First-principles data

Crystal; Symmetry; System; measured; Theory; Remark; Calculated band gap [eV]
TaAl; P213; at the lattice parameters of TaSi; unstrained TaAl (phase not stated): band gap 0 eV (metallic, no gap); r2SCAN meta-GGA; -; 0.00
In3NPAs; P3m1; external pressure of 4 GPa; -; HSEsol; -; 0.00
TiNbMoSi5; P4/mmm; at the lattice parameters of TiNbMoAl5; -; SOGGA; -; 0.00
Cd2Hg2ZnSe5; Cm; -; -; rev-vdW-DF2; -; 0.00
CuPd2Sn; Fm-3m; -; -; PBEsol+D3(BJ)-ATM; -; 0.00
LuY2N3; Imm2; -; -; HSE06 hybrid DFT; -; 3.02
V2MoTe6; C2/m; uniaxial strain ∥ [010]: -2.25%, transverse dimensions constant; -; r2SCAN meta-GGA; -; 0.00
Pb4Se3Te; Pmmm; -; -; DFT-LDA; doubtful: the gap is so narrow that the bands may be crossed or inverted; 0.09
HfZrPtS6; Cm; at the lattice parameters of HfZrPtSe6; -; evGW0@r2SCAN; -; 2.38
K4NiP2S8; P-1; -; -; GW (G₀W₀@r2SCAN); -; 2.93
gamma-Si3N4; -; +2% biaxial strain parallel to (111); unstrained Si3N4 (c (cubic), Fd-3m): band gap 4.8 eV; rev-vdW-DF2; -; 2.93
NbPtPd4; P2/m; -; -; r2SCAN-L; -; 0.00
LaCuO3; R-3c; -0.5% biaxial strain parallel to (10-10); -; PBEsol+DMFT; -; 0.00
Al3NiPt4; I4/mmm; -; -; HSEsol; -; 0.00
WSSe; P-6m2; +3.6% shear strain between [1-100] and [0001]; WSSe (P3m1): optical gap 1.9 eV (film, 1 layer, 0 K, photoluminescence); DD-r2SCANH; -; 1.41
Ba2NiPt2; P-3m1; -; -; HISS; -; 0.00